MgCu<sub>6</sub>O<sub>8</sub> in Fm-3m, No. 225; DFT-r2SCAN (remark: the magnetic order is undecided); largest local moment: 0.46 Bohr magnetons; μ_0M_s: 0.13 T; magnitude of the spin polarisation P at the Fermi energy: 64 %; energy by which FM order is favored over the best competing order: -12 meV per magnetic atom
CaTi2SnO6 in Pmc21, (011) surface; DFT-r2SCAN; surface energy σ: 0.82 J m⁻²
Na2SiP2 in Ibam; DFT-r2SCAN; G: 15 GPa; modulus of elasticity: 39 GPa
AlV<sub>3</sub>C<sub>2</sub> in P6<sub>3</sub>/mmc, No. 194; r2SCAN+DMFT at 600 K with a fixed double counting, paramagnetic; DMFT bandgap E<sub>g</sub> in the PM phase: 0.0 eV; m*/m<sub>band</sub> (DMFT): 1.20; equal-time local moment from DMFT: 1.748 Bohr magnetons; long-time local moment from DMFT: 0.10 Bohr magnetons
V<sub>2</sub>NiS<sub>4</sub> in C2/m, No. 12; DFT-r2SCAN; mass density: 4.26 g/cm³; energy relative to competing phases: 10 meV/atom; E<sub>coh</sub>: 4.71 eV atom⁻¹; Fermi-level density of states: 0.22 per eV per atom
AgMgLa in P-62m, No. 189; revTPSS; cell volume per atom: 25.5 Å³ per atom
Pt<sub>3</sub>Na<sub>4</sub>O<sub>8</sub> in R-3m, No. 166; DFT-r2SCAN; mass density: 7.07 g/cm³; energy relative to competing phases: 42 meV/atom; E<sub>coh</sub>: 4.09 eV atom⁻¹
MgVO3 in Cmcm; DFT-HSE06; cell volume per atom: 13.8 Å³ per atom; vs observed: MgVO3 (Cmmm): volume = 13.88 Å³/atom (diffraction)
AsSeI in P2<sub>1</sub>/c, No. 14; r2SCAN+rVV10; incompressibility: 15 GPa
GaCoMg in Imma, No. 74; DFT-PBEsol; formation energy per atom: -0.23 eV atom⁻¹
L12 Pd<sub>3</sub>Fe (111); DFT-r2SCAN; surface energy σ: 1.62 J m⁻²
Zn<sub>4</sub>Fe<sub>3</sub> in I4/mmm, No. 139, double counting: fixed, bands: r2scan, kelvin: 600; r2SCAN+DMFT at 600 K with a fixed double counting; percentage of magnetic-ion-derived states at the poorer edge of the DMFT gap E<sub>g</sub>, reported as 0 if E<sub>g</sub> is zero or set by a wide band: 0.00 %; mean long-time local moment on iron in dynamical mean-field theory: 1.51 Bohr magnetons
FeCu<sub>3</sub>S<sub>8</sub> in R-3, No. 148; r2SCAN+rVV10; incompressibility: 107 GPa
ScMg<sub>2</sub>SbO<sub>6</sub> in R3, No. 146; DFT-r2SCAN; cell volume per atom: 11.1 Å³ per atom
CoPrSi in P4/nmm, No. 129; DFT-r2SCAN (remark: 4f moments left out); magnetic moment per atom: 0.00 Bohr magnetons per atom
Na<sub>2</sub>RbBO<sub>3</sub> in Pmmn, No. 59; DFT-r2SCAN; cell volume per atom: 13.6 Å³ per atom; vs observed: volume = 13.81 Å³/atom (diffraction)
Pb<sub>2</sub>GeTeSe<sub>2</sub> in P3m1, No. 156; r2SCAN+rVV10; theoretical VBM–CBM gap: 0.71 eV
PdTi<sub>6</sub>Ge in Pm-3, No. 200; DFT-r2SCAN (remark: the magnetic order is undecided); largest local moment: 0.06 Bohr magnetons; μ_0M_s: 0.05 T; magnitude of the spin polarisation P at the Fermi energy: 14 %; energy by which FM order is favored over the best competing order: 1 meV per magnetic atom
AgLiF<sub>2</sub> in R-3m, No. 166; r2SCAN+rVV10; formation energy per atom: -2.15 eV atom⁻¹
MnPd3O8 in P2/m; DFT-r2SCAN; mass density: 6.85 g/cm³; energy relative to competing phases: 19 meV/atom; E<sub>coh</sub>: 3.99 eV atom⁻¹
defect chalcopyrite ZnGa2Te4 in I-4, (103) surface; r2SCAN+rVV10; surface energy σ: 0.53 J m⁻²
rock-salt SrSe in Fm-3m; diffusion Monte Carlo on cohesion (with LDA's fixed nodes, against r2SCAN+rVV10); cohesive energy correction ΔE<sub>coh</sub> from diffusion quantum Monte Carlo: -0.22 eV atom⁻¹
GaSr<sub>2</sub>LiAs<sub>2</sub>F<sub>2</sub> in P-4m2, No. 115; DFT-r2SCAN; incompressibility: 57 GPa
KMnO4 in #14; r2SCAN+rVV10; mass density: 2.76 g/cm³; energy relative to competing phases: 59 meV/atom; E<sub>coh</sub>: 4.20 eV atom⁻¹; vs observed: KMnO4 (Pnma): density = 2.7 g/cm³ (given as specific gravity), cohesive energy = 2203.8 kJ/mol (enthalpy of atomisation at 298.15 K)
Sn<sub>2</sub>CoLa in Cmcm, No. 63, spin polarisation off; DFT-r2SCAN; mass density: 7.71 g/cm³; E<sub>coh</sub>: 4.29 eV atom⁻¹; Fermi-level density of states: 0.561 per eV per atom
CuS2 in Pa-3; DFT-r2SCAN; formation energy per atom: -0.18 eV atom⁻¹
CsAsCl<sub>4</sub> in Pbcm, No. 57; DFT-HSE06; theoretical VBM–CBM gap: 4.17 eV
MoHfSb<sub>4</sub> in Cm, No. 8; PBE0; theoretical smallest valence-to-conduction band separation at the same k-point: 0.12 eV; mass density: 9.32 g/cm³
Ga<sub>2</sub>MgGeN<sub>4</sub> in I-42m, No. 121; DFT-HSE06; theoretical VBM–CBM gap: 3.43 eV
ScCuSeS in P3m1, No. 156; DFT-r2SCAN; incompressibility: 83 GPa
BaGe2 in Pnma; DFT-HSE06; theoretical smallest valence-to-conduction band separation at the same k-point: 1.07 eV; theoretical E<sub>g</sub>^SOC: 0.93 eV; vs observed: band gap = 1.0 eV (orthorhombic)
Sn<sub>2</sub>SrBa<sub>3</sub>O<sub>6</sub> in P-3m1, No. 164; DFT-r2SCAN; formation energy per atom: -2.47 eV atom⁻¹